First-principles data

monoclinic ClIPtTe (P2_1/m) was studied in optB86b-vdW, where its volume equals 25.7 Å^3/atom. Within r2SCAN+rVV10, Pb2InS2I (P3m1) is found to have a volume of 30.3 Å^3/atom. tetragonal ClF4NO (I4/m) was studied in r2SCAN+D4, where its volume equals 13.9 Å^3/atom. Within DFT (r2SCAN), cubic CaO2 (calcium dioxide) (Pa-3) is found to have a volume of 13.2 Å^3/atom. orthorhombic B4CoY (Pbam) was studied in DFT (r2SCAN), where its volume equals 9.5 Å^3/atom. monoclinic B3BiCd4O10 (Cm) was studied in hybrid DFT (HSE06), where its volume equals 12.3 Å^3/atom. Measurements on it find a volume of 12.21 Å³/atom (293 K, diffraction). Within DFT (r2SCAN), orthorhombic CuLi2Pd (Immm) is found to have a volume of 13.1 Å^3/atom. trigonal AsGeK (P3m1) was studied in r2SCAN+rVV10, where its volume equals 26.8 Å^3/atom. monoclinic Cl6OSW (C2) was studied in r2SCAN+rVV10, where its volume equals 24.7 Å^3/atom. Within r2SCAN+rVV10, orthorhombic CaCl2 (Pnnm) is found to have a volume of 27.4 Å^3/atom. As measured, it has a volume of 28.09 Å³/atom (diffraction). Within DFT (r2SCAN), rhombohedral SSeTa (R3m) is found to have a volume of 21.2 Å^3/atom. tetragonal Ag2WS4 (silver tetrathiotungstate) (I-4) was studied in DFT (r2SCAN), where its volume equals 23.7 Å^3/atom.